With DFT-r2SCAN, we obtain for CeIrH3 (Cmcm) a mean atomic volume of 11.2 Å^3/atom.
Calculations on AcH(CN$_{2}$) (P2$_{1}$/m) with DFT-r2SCAN yield a mean atomic volume of 14.5 Å^3/atom.
Calculations on Ag$_{2}$SbSe$_{3}$ (Cmc2$_{1}$) with r2SCAN+rVV10 yield a mean atomic volume of 28.2 Å^3/atom.
Calculations on IrPtBi$_{2}$O$_{8}$ (P2/m) with DFT-r2SCAN yield a mean atomic volume of 13.2 Å^3/atom.
With DFT-r2SCAN, we obtain for SnRhF$_{6}$ (P-1) a mean atomic volume of 13.8 Å^3/atom.
Calculations on Pt$_{2}$CoZr (P4/mmm) with DFT-r2SCAN yield a mean atomic volume of 15.3 Å^3/atom.
As measured, C9H3Cl2NO2S (C2/c) has a volume of 13.11 Å³/atom (120 K, diffraction). Calculations on C9H3Cl2NO2S (C2/c) with r2SCAN+rVV10 yield a mean atomic volume of 12.7 Å^3/atom.
With r2SCAN+rVV10, we obtain for C$_{10}$H$_{4}$O$_{2}$S$_{2}$ (P2$_{1}$/c) a mean atomic volume of 11.4 Å^3/atom.
With r2SCAN+U, we obtain for Ba2CaBi2CuF14 (C2/c) a mean atomic volume of 15.6 Å^3/atom.
Calculations on FeNi3Pd (P-1) with DFT-r2SCAN yield a mean atomic volume of 11.8 Å^3/atom.
Calculations on Pd$_{3}$Ca$_{2}$GeSi$_{4}$ (P-4m2) with DFT-r2SCAN yield a mean atomic volume of 17.6 Å^3/atom.
Calculations on PuY$_{3}$Na$_{3}$Se$_{8}$ (R-3m) with r2SCAN+rVV10 yield a mean atomic volume of 26.8 Å^3/atom.
Calculations on MnYSi$_{2}$ (Cmcm) with DFT-r2SCAN yield a mean atomic volume of 16.8 Å^3/atom.
Measurements on Ag(NH3)CN (Pbcm) find a volume of 11.67 Å³/atom (150 K, diffraction). With r2SCAN+rVV10, we obtain for Ag(NH$_{3}$)CN (Pbcm) a mean atomic volume of 10.6 Å^3/atom.
Measurements on PrPS4 (I41/acd) find a volume of 24.02 Å³/atom (diffraction). With DFT-r2SCAN, we obtain for PrPS$_{4}$ (I4$_{1}$/acd) a mean atomic volume of 24.7 Å^3/atom.
With DFT-r2SCAN, we obtain for Os$_{3}$YO$_{9}$ (P2$_{1}$/m) a mean atomic volume of 11.8 Å^3/atom.